Calculated properties

trigonal Zn6Cd2S5Se3 (P3m1, trigonal) by DFT (PBEsol) → a 3.927 Å, cell length c 26.01 Å, ρ 4.850 g/cm3, ⟨dNN⟩ 2.377 Å, minimum first-shell distance around Se 2.428 Å, distance from selenium to the furthest atom in its first coordination sphere 2.606 Å
orthorhombic GaScO3 (Pnma, orthorhombic) by r2SCAN meta-GGA → a 5.353 Å, lattice constant b 7.488 Å, cell length c 5.031 Å, ρ 5.358 g/cm3, ⟨dNN⟩ 1.987 Å
sarcopside-type Ni3P2O8 by DFT (PBEsol) → a 5.770 Å, lattice constant b 4.663 Å, cell length c 10.06 Å, ρ 4.491 g/cm3, ⟨dNN⟩ 1.660 Å, angle between the a and c axes of the conventional cell 91.13 deg [experimental value: a = 5.824, b = 4.694, c = 10.101 Å (on the paper's own axes)]
Y4Sc2InGaN8 (Cm) by DFT (PBEsol) → a 21.77 Å, lattice constant b 3.304 Å, cell length c 5.744 Å, ρ 6.006 g/cm3, ⟨dNN⟩ 2.267 Å, angle between the a and c axes of the conventional cell 96.72 deg
Ru3Ir5 (Amm2), +2.4% biaxial strain in the (001) plane by r2SCAN meta-GGA → a 4.452 Å, lattice constant b 5.588 Å, cell length c 9.310 Å, ρ 18.13 g/cm3, ⟨dNN⟩ 2.709 Å, minimum first-shell distance around Ir 2.708 Å
TiHfCN (P4/mmm) by DFT (PBEsol) → a 3.153 Å, cell length c 4.365 Å, ρ 9.657 g/cm3, ⟨dNN⟩ 2.183 Å
cubic SnSrO3 (Pm-3m, cubic), under 20 GPa pressure by r2SCAN meta-GGA → a 3.939 Å, ρ 6.911 g/cm3, ⟨dNN⟩ 2.133 Å [experimental value: SnSrO3 (orthorhombic, Pnma) at ambient pressure: density = 6.56 g/cm³ (powder, X-ray density)]
Co2PtSi6 (Immm) by DFT (PBEsol) → a 3.813 Å, lattice constant b 5.594 Å, cell length c 11.43 Å, ρ 6.561 g/cm3, ⟨dNN⟩ 2.324 Å, minimum first-shell distance around Si 2.298 Å
cubic CaF2, under 2.5 GPa pressure by DFT (PBEsol) → a 5.378 Å, ρ 3.334 g/cm3, ⟨dNN⟩ 2.329 Å, closest interatomic contact involving calcium 2.329 Å [experimental value: CaF2 (Fm-3m) at ambient pressure: a = 5.45 Å; CaF2 (cubic, Fm-3m) at ambient pressure: density = 3.18 g/cm³ (293 K)]
rhombohedral In3GaZn2O8 (R-3m, rhombohedral) by r2SCAN meta-GGA → a 6.251 Å, cell length c 15.12 Å, ρ 6.552 g/cm3, ⟨dNN⟩ 2.043 Å, minimum first-shell distance around Zn 1.967 Å, distance from zinc to the furthest atom in its first coordination sphere 2.042 Å
orthorhombic Co6Sr3Ge4P2 (Immm, orthorhombic) by DFT (PBE) → a 3.967 Å, lattice constant b 10.91 Å, cell length c 11.99 Å
TiTa2Nb2Ru5 (P4/mmm), -1.5% biaxial strain in the (001) plane by r2SCAN meta-GGA → a 3.017 Å, cell length c 16.83 Å, ρ 11.93 g/cm3, ⟨dNN⟩ 2.680 Å, minimum first-shell distance around Ru 2.639 Å, distance from ruthenium to the furthest atom in its first coordination sphere 3.276 Å
rhombohedral Nb2LiKO6 (R32, rhombohedral), under 4 GPa pressure by DFT (PBEsol) → a 5.414 Å, cell length c 13.66 Å, ρ 4.709 g/cm3, ⟨dNN⟩ 2.045 Å, minimum first-shell distance around Nb 1.957 Å, distance from niobium to the furthest atom in its first coordination sphere 1.991 Å
cubic NiMo3 (Pm-3m, cubic) by DFT (PBEsol) → a 3.826 Å, ρ 10.28 g/cm3, ⟨dNN⟩ 2.705 Å
rhombohedral Ag3AsSe3 (R3c, rhombohedral) by DFT (PBEsol) → a 11.34 Å, cell length c 8.391 Å, ρ 6.778 g/cm3, ⟨dNN⟩ 2.493 Å, minimum first-shell distance around Se 2.453 Å, distance from selenium to the furthest atom in its first coordination sphere 2.734 Å [experimental value: a = 11.299, c = 8.759 Å (diffraction)]
trigonal ReWS2Se2 (P3m1, trigonal) by PBE+D3(BJ) → a 3.185 Å, cell length c 12.44 Å, ρ 8.997 g/cm3, ⟨dNN⟩ 2.441 Å
tetragonal Ga5CoTi (P4/mmm, tetragonal) by DFT (PBE) → a 4.079 Å, cell length c 6.504 Å, ρ 6.989 g/cm3, ⟨dNN⟩ 2.538 Å, minimum first-shell distance around Ga 2.430 Å, distance from gallium to the furthest atom in its first coordination sphere 2.884 Å
trigonal Sn3Cu2Ni6Pd (P-3m1, trigonal), under 3 GPa pressure by DFT (PBEsol) → a 4.169 Å, cell length c 10.26 Å, ρ 10.13 g/cm3, ⟨dNN⟩ 2.509 Å, minimum first-shell distance around Ni 2.486 Å, distance from nickel to the furthest atom in its first coordination sphere 3.113 Å
orthorhombic Pt2Ge3 (Pnma, orthorhombic) by r2SCAN meta-GGA → a 16.37 Å, lattice constant b 3.468 Å, cell length c 6.205 Å, ρ 11.46 g/cm3, ⟨dNN⟩ 2.502 Å, minimum first-shell distance around Ge 2.494 Å
tetragonal ZnCd2S2Se (I-4m2, tetragonal), ε_biax = -0.5% in the (001) plane by DFT (PBEsol) → a 4.030 Å, cell length c 17.56 Å, ρ 5.044 g/cm3, ⟨dNN⟩ 2.453 Å, minimum first-shell distance around Zn 2.358 Å, distance from zinc to the furthest atom in its first coordination sphere 2.358 Å
monoclinic ZrHfO4 (Pc, monoclinic), under 5 GPa pressure by DFT (PBEsol) → a 5.040 Å, lattice constant b 5.194 Å, cell length c 5.173 Å, ρ 8.283 g/cm3, ⟨dNN⟩ 2.062 Å, minimum first-shell distance around Hf 2.038 Å
cubic BiHfSrKO6 (F-43m, cubic), ε_biax = -1.5% in the (111) plane by DFT (PBE) → a 8.303 Å, ρ 7.084 g/cm3, ⟨dNN⟩ 2.224 Å, minimum first-shell distance around Sr 2.851 Å, distance from strontium to the furthest atom in its first coordination sphere 3.077 Å, εzz (z normal to the (111) plane) 1.305 %
rhombohedral VTa4C5 (R-3m, rhombohedral) by DFT (PBE) → a 3.136 Å, cell length c 38.10 Å, ρ 12.81 g/cm3, ⟨dNN⟩ 2.201 Å, minimum first-shell distance around V 2.151 Å, distance from vanadium to the furthest atom in its first coordination sphere 2.151 Å
rhombohedral LiNaClBr (R3m, rhombohedral) by DFT (PBE) → a 3.950 Å, cell length c 19.56 Å, ρ 2.738 g/cm3, ⟨dNN⟩ 2.743 Å, minimum first-shell distance around Na 2.817 Å, distance from sodium to the furthest atom in its first coordination sphere 2.956 Å